Within HSE, In4AlSb5 (I-4) is found to have a calculated E_gap of 0.64 eV.
the lead selenide PbSe₂ (Pa-3, No. 205) was studied in sX-LDA, where its calculated E_gap equals 0.60 eV.
CaZn₃ intermetallic (Pm-3m, No. 221) was studied in HSE, where its calculated E_gap equals 0.00 eV.
Ga₅AlP₄Sb₂ (Pmm2, No. 25) (+1.5% biaxial strain in the (001) plane, other dimensions held) was studied in HSE, where its calculated E_gap equals 1.00 eV.
Within HSE, Al₃BP₃Sb (P3m1, No. 156) (at 4 GPa) is found to have a calculated E_gap of 0.00 eV.
Within HSE, Mg₇Sn intermetallic (P-6m2, No. 187) is found to have a calculated E_gap of 0.00 eV.
LiCdPSe₄ (I-4, No. 82) was studied in BEEF-vdW, where its calculated E_gap equals 1.87 eV.
Within r²SCAN, rhombohedral LaGaO3 (R-3c) is found to have a calculated E_gap of 4.44 eV. Experimentally, LaGaO3 (Pnma) has a band gap of 4.4 eV.
Within rSCAN, Li₂PtGa intermetallic (F-43m, No. 216) is found to have a calculated E_gap of 0.00 eV.
TiVMo₆ intermetallic (P4/mmm, No. 123) was studied in HISS+SOC, where its calculated E_gap equals 0.00 eV.
Within MS-B86bl, CaMgS₂O₈ (P-3m1, No. 164) is found to have a calculated E_gap of 6.44 eV.
the beryllium mercury magnesium sulfide BeHgMg₂S₄ (R3m, No. 160) was studied in evGW0@PBEsol, where its calculated E_gap equals 2.35 eV.
Within r²SCAN, RbPBr₆ (C2/m, No. 12) is found to have a calculated E_gap of 0.64 eV.
La₂STeH₂ (P-3m1, No. 164) was studied in HSE12, where its calculated E_gap equals 2.75 eV.
the barium calcium antimonide Ba₂CaSb₂ (P-3m1, No. 164) (on the lattice of Ba2SrSb2) was studied in HSE, where its calculated E_gap equals 0.70 eV.
the titanium molybdenum silicide TiMoSi₄ (F222, No. 22) was studied in HSE, where its calculated E_gap equals 0.00 eV.
Within DD-PBE0, alpha-AgGaO₂ (R-3m, No. 166) (+1.5% shear strain between [11-20] and [0001]) is found to have a calculated E_gap of 2.14 eV. Experimentally, unstrained AgGaO2 (α, delafossite, R-3m) has a band gap of 2.38 eV.
Within HSE, Ba4SbSe2Br (I4/mmm) is found to have a calculated E_gap of 1.17 eV.
Rb₂SCl₄IBr (I4mm, No. 107) was studied in HSE, where its calculated E_gap equals 1.99 eV.
the thallium gallium fluoride TlGaF₆ (R-3, No. 148) was studied in RS-DDH+SOC, where its calculated E_gap equals 7.09 eV.
Sc2InAlN4 (C2/m) was studied in HSE, where its calculated E_gap equals 2.77 eV.
the barium cadmium nitride BaCd₂N₂ (P-3m1, No. 164) was studied in HSE, where its calculated E_gap equals 0.75 eV.
Within GW (G₀W₀@r2SCAN), Al₆TeO₁₂ (R-3, No. 148) is found to have a calculated E_gap of 6.40 eV.
the tantalum selenide TaSe₂ (R-3m, No. 166) (+2% biaxial strain in the (0001) plane) was studied in HSE06+D3(BJ), where its calculated E_gap equals 0.00 eV. In the lab, unstrained TaSe2 (phase not stated) shows a band gap of 0 eV (a metal, no gap).